Calculated properties

| Compound | Space group | Case | Method | Remark | Result | experimental value |
|---|---|---|---|---|---|---|
| Ge₂As₂Te₅ | P3̄m1 | -1.6% biaxial strain in the (10-10) plane | r2SCAN+rVV10 | - | lattice constant c 16.59 Å; density 6.422 g/cm³; mean distance to the nearest neighbour 2.868 Å; shortest distance from Ge to its first shell of neighbours 2.907 Å; longest distance from Ge to its first shell of neighbours 2.949 Å; strain normal to the (10-10) plane 0.905 % | unstrained Ge2As2Te5 (trigonal, P-3m1): a = 4.084, c = 17.01 Å, density 6.3 g/cm³ (X-ray density) |
| γ-GaSe | R3m | -1% uniaxial strain along [1-100] | HSE06+D3 | - | lattice constant c 24.54 Å; density 4.970 g/cm³; mean distance to the nearest neighbour 2.448 Å; shortest distance from Ga to its first shell of neighbours 2.448 Å; longest distance from Ga to its first shell of neighbours 2.456 Å; mean transverse strain 0.009 % | unstrained GaSe (hexagonal, P63/mmc): density 5.03 g/cm³; unstrained GaSe (hexagonal, c = 23.86 polytype, R3m): a = 3.74, c = 23.86 Å |
| MgTl₂SiTe₄ | I4̄2m | +1.5% uniaxial strain along [100] | HSE06 | - | lattice constant c 7.009 Å; density 6.187 g/cm³; mean distance to the nearest neighbour 2.811 Å; shortest distance from Mg to its first shell of neighbours 2.817 Å; longest distance from Mg to its first shell of neighbours 2.817 Å; mean transverse strain -0.395 % | - |
| delafossite AgAlO₂ | R3̄m | -0.75% uniaxial strain along [1-100] | r2SCAN | - | lattice constant c 18.39 Å; density 6.328 g/cm³; mean distance to the nearest neighbour 1.957 Å; shortest distance from O to its first shell of neighbours 1.907 Å; longest distance from O to its first shell of neighbours 2.110 Å; mean transverse strain 0.137 % | unstrained AgAlO2 (R-3m): a = 2.89, c = 18.27 Å |
| MgCN2 | R-3m | -0.8% uniaxial strain along [11-20] | HSE06 | - | lattice constant c 14.12 Å; density 2.465 g/cm³; mean distance to the nearest neighbour 1.464 Å; shortest distance from N to its first shell of neighbours 1.221 Å; longest distance from N to its first shell of neighbours 1.221 Å; mean transverse strain 0.160 % | unstrained MgCN2 (R-3m): a = 3.273, c = 14.128 Å (powder X-ray diffraction) |
| VReAs | P4/nmm | - | r2SCAN | doubtful: two programs disagree under PBEsol | lattice constant c 5.999 Å | - |
| ZrTe | P-6m2 | +1.6% biaxial strain in the (10-10) plane | r2SCAN | - | lattice constant c 3.931 Å; density 7.367 g/cm³; mean distance to the nearest neighbour 2.938 Å; shortest distance from Te to its first shell of neighbours 2.938 Å; longest distance from Te to its first shell of neighbours 2.954 Å; strain normal to the (10-10) plane -1.548 % | unstrained ZrTe (P-6m2): a = 3.764, c = 3.86 Å (295 K, powder X-ray diffraction) |
| Hg₃Zn₃S₅Se | P3m1 | - | r2SCAN | doubtful: two programs disagree under PBEsol | lattice constant c 19.94 Å | - |
| NiO₂ | P6₃mc | +0.75% biaxial strain in the (0001) plane | HSE06+D3 | doubtful: two programs disagree under rVV10 | lattice constant c 9.082 Å | - |
| VPd2Pt | P4/mmm | -0.8% biaxial strain in the (100) plane | r2SCAN | - | lattice constant c 3.892 Å; density 13.13 g/cm³; mean distance to the nearest neighbour 2.730 Å; shortest distance from V to its first shell of neighbours 2.730 Å; longest distance from V to its first shell of neighbours 2.753 Å; strain normal to the (100) plane 0.883 % | - |
| LiAg₂SbS₄ | I4̄ | -0.5% uniaxial strain along [110] | HSE06 | - | lattice constant c 11.26 Å; density 4.171 g/cm³; mean distance to the nearest neighbour 2.419 Å; shortest distance from Sb to its first shell of neighbours 2.353 Å; longest distance from Sb to its first shell of neighbours 2.353 Å; mean transverse strain 0.178 % | - |
| CrCdAlF₆ | P312 | - | HSE06 | doubtful: two programs disagree under PBEsol | lattice constant c 5.377 Å; mean distance from the Al site to its 6 nearest neighbours 2.644 Å | - |
| GeZr2S3Se3 | P3m1 | +1.5% biaxial strain in the (10-10) plane | r2SCAN+rVV10 | - | lattice constant c 18.24 Å; density 4.575 g/cm³; mean distance to the nearest neighbour 2.558 Å; shortest distance from Se to its first shell of neighbours 2.555 Å; longest distance from Se to its first shell of neighbours 2.690 Å; strain normal to the (10-10) plane -0.528 % | - |
| RuB | P6̄m2 | -2% biaxial strain in the (10-10) plane | r2SCAN | - | lattice constant c 2.788 Å; density 9.493 g/cm³; mean distance to the nearest neighbour 2.150 Å; shortest distance from Ru to its first shell of neighbours 2.150 Å; longest distance from Ru to its first shell of neighbours 2.166 Å; strain normal to the (10-10) plane 1.352 % | unstrained RuB (WC type, P-6m2): a = 2.852, c = 2.855 Å |
| Bi₃S₃O₂ | I4/mmm | -3% uniaxial strain along [100] | r2SCAN+D3(BJ) | - | lattice constant c 42.67 Å; density 7.715 g/cm³; mean distance to the nearest neighbour 2.385 Å; shortest distance from O to its first shell of neighbours 2.305 Å; longest distance from O to its first shell of neighbours 2.353 Å; mean transverse strain 1.052 % | unstrained Bi3S3O2 (I4/mmm): a = 3.967, c = 41.285 Å (diffraction) |
| Ba2MnZn2P2O2 | I4/mmm | - | r2SCAN | doubtful: two programs disagree under PBEsol | lattice constant c 19.17 Å | - |